monoclinic TiSnSe2Te2 in P2/m, No. 10, neutral Se vacancy (V_Se), 24-atom supercell
functional: HSE06+D3(BJ)
DOS within ~0.4 eV of EF: 0.241 states/eV per atom

Nb2ReWSe8 in Cm
functional: LDA
remark: doubtful: the average over energy may be far from the value at the Fermi level itself, and can even change the other way
DOS within ~0.4 eV of EF: 0.377 states/eV per atom

cubic SrPt4In in F-43m, No. 216
functional: vdW-DF3-opt2
DOS within ~0.4 eV of EF: 0.402 states/eV per atom

Ta6FeAlGa in P-6
functional: r2SCAN
DOS within ~0.4 eV of EF: 0.579 states/eV per atom

tetragonal Cs2IrCl4Br2 in I4/mmm, No. 139
functional: r2SCAN
DOS within ~0.4 eV of EF: 0.544 states/eV per atom
spin polarisation in the vicinity of the Fermi level: -56.50 %
maximum local spin moment: 0.565 μ_B

orthorhombic NbW2Rh3Al6 in Cmmm, No. 65
functional: PBEsol
DOS within ~0.4 eV of EF: 0.508 states/eV per atom
shear modulus (VRH average): 76.66 GPa
aggregate Young's modulus Y (VRH): 202.7 GPa
highest Gamma-point phonon wavenumber of the calculated cell: 377.2 cm⁻¹
mixing enthalpy with respect to P4/mmm NbRhAl2 and P4/mmm WRhAl2: -5.448 meV per atom
Poisson's ratio (Voigt–Reuss–Hill average): 0.322

orthorhombic Ba2TiRuO6 in Cmmm, No. 65
functional: r2SCAN
DOS within ~0.4 eV of EF: 0.170 states/eV per atom
spin polarisation in the vicinity of the Fermi level: -51.42 %
maximum local spin moment: 1.108 μ_B

hexagonal Co2PdNi in P-6m2, No. 187, Ga atom occupying a Ni lattice site (Ga_Ni), 25% Ga substitution
functional: HSE06
remark: doubtful: the cell isn't fully relaxed
DOS within ~0.4 eV of EF: 0.364 states/eV per atom
spin polarisation in the vicinity of the Fermi level: -36.58 %
total spin magnetic moment of the cell: 19.8 μ_B
maximum local spin moment: 2.238 μ_B

Co2AsTe2, Sn substituting for As in a sheet, 1 in 7
functional: r²SCAN+SOC
DOS within ~0.4 eV of EF: 0.492 states/eV per atom

tetragonal Hf4FePt in P4/mcc, No. 124, Os atom occupying a Fe lattice site (Os_Fe), 1 out of 4
functional: TM
DOS within ~0.4 eV of EF: 1.035 states/eV per atom

MgLa2Ir3Ge4 in C222, Sb substituting for Ge (site 1 of 3), 1 in 12
functional: PBEsol
DOS within ~0.4 eV of EF: 0.565 states/eV per atom

rhombohedral La2AsTe in R-3m, No. 166, neutral H in an interstitial position (H_i), 28-atom supercell
functional: rMS-RPBEl
DOS within ~0.4 eV of EF: 0.373 states/eV per atom

orthorhombic Ta2NbMoSe8 in Imm2, No. 44
functional: HSE03
DOS within ~0.4 eV of EF: 0.496 states/eV per atom

monoclinic YNi3 in C2/m, No. 12
functional: r2SCAN
DOS within ~0.4 eV of EF: 0.803 states/eV per atom
spin polarisation in the vicinity of the Fermi level: -32.31 %
maximum local spin moment: 0.373 μ_B
lab value: YNi3 (R-3m): ordered moment 0.057 μB (for Ni, neutron diffraction)

tetragonal Zr2AgIn in I4/mmm, No. 139, Ga atom occupying an In lattice site (Ga_In), 1 out of 8
functional: PBEsol
DOS within ~0.4 eV of EF: 0.920 states/eV per atom

face-centered cubic elemental rhodium, Zr substitutional (Zr_Rh), 1 out of 27
functional: r2SCAN
DOS within ~0.4 eV of EF: 1.274 states/eV per atom

C15 NbCr2 in Fd-3m, Sb substituting for Cr, 1 in 16
functional: r2SCAN
DOS within ~0.4 eV of EF: 0.924 states/eV per atom

orthorhombic ordered Ta0.5Nb0.5Ru2Co in Pmm2, No. 25
functional: r2SCAN
DOS within ~0.4 eV of EF: 1.040 states/eV per atom

tetragonal Rh3CoNi12 in P4/mmm, No. 123
functional: r2SCAN
DOS within ~0.4 eV of EF: 1.106 states/eV per atom
spin polarisation in the vicinity of the Fermi level: -67.47 %
maximum local spin moment: 2.059 μ_B

tetragonal BaYAu2 in P4/mmm, No. 123, Cu atom occupying an Au lattice site (Cu_Au), 1 out of 16
functional: optB88-vdW
DOS within ~0.4 eV of EF: 0.740 states/eV per atom

AlB2-type scandium diboride, Sr atom occupying a Sc lattice site (Sr_Sc), 1 out of 8
functional: r2SCAN
DOS within ~0.4 eV of EF: 0.283 states/eV per atom

tetragonal CaMgIn in P4/nmm, No. 129
functional: LDA
DOS within ~0.4 eV of EF: 0.519 states/eV per atom

orthorhombic Mn3AlB4 in Pmmm, No. 47, neutral Al vacancy (V_Al), 32-atom supercell
functional: WC
DOS within ~0.4 eV of EF: 0.529 states/eV per atom
spin polarisation in the vicinity of the Fermi level: 14.57 %
total spin magnetic moment of the cell: 7.746 μ_B
maximum local spin moment: 1.488 μ_B

Fe5Pt6Ni in Cmmm, neutral Fe-on-Pt antisite (next to 6 Fe, 2 Ni and 4 Pt), 36-atom cell
functional: PBEsol
DOS within ~0.4 eV of EF: 0.891 states/eV per atom
spin polarisation in the vicinity of the Fermi level: -36.94 %
total spin magnetic moment of the cell: 54.79 μ_B
maximum local spin moment: 3.045 μ_B

hexagonal Mo2Ga2C in P63/mmc, No. 194, Al atom occupying a Mo lattice site (Al_Mo), 25% Al substitution
functional: HSE06
DOS within ~0.4 eV of EF: 0.283 states/eV per atom

Ni3AgCu4 in Pmm2
functional: HSE03
DOS within ~0.4 eV of EF: 0.298 states/eV per atom
spin polarisation in the vicinity of the Fermi level: -17.20 %
maximum local spin moment: 0.987 μ_B

MnFeNi2 in P4/mmm, neutral Mn-on-Fe antisite, 32-atom cell
functional: PBEsol
DOS within ~0.4 eV of EF: 1.013 states/eV per atom
spin polarisation in the vicinity of the Fermi level: 5.22 %
total spin magnetic moment of the cell: 0.284 μ_B
maximum local spin moment: 2.782 μ_B

monoclinic Ti5ZnGa2 in C2/m, No. 12, Hg atom occupying a Zn lattice site (Hg_Zn), 1 out of 4
functional: r²SCAN+D3(BJ)
DOS within ~0.4 eV of EF: 0.892 states/eV per atom

tetragonal RhIn6 in P4/mmm, No. 123
functional: BLYP
DOS within ~0.4 eV of EF: 0.490 states/eV per atom

tetragonal ScTiCu4Ga2 in P4/mmm, No. 123
functional: EV93
DOS within ~0.4 eV of EF: 0.574 states/eV per atom
spin polarisation in the vicinity of the Fermi level: 22.00 %
maximum local spin moment: 0.492 μ_B

Sr3CaZn4 in P4/mmm, La substituting for Ca, 1 in 4
functional: AM05
DOS within ~0.4 eV of EF: 0.629 states/eV per atom

Ti3FeAl3Si2 in P31m, As substituting for Si, 1 in 6
functional: HSE12s
DOS within ~0.4 eV of EF: 0.451 states/eV per atom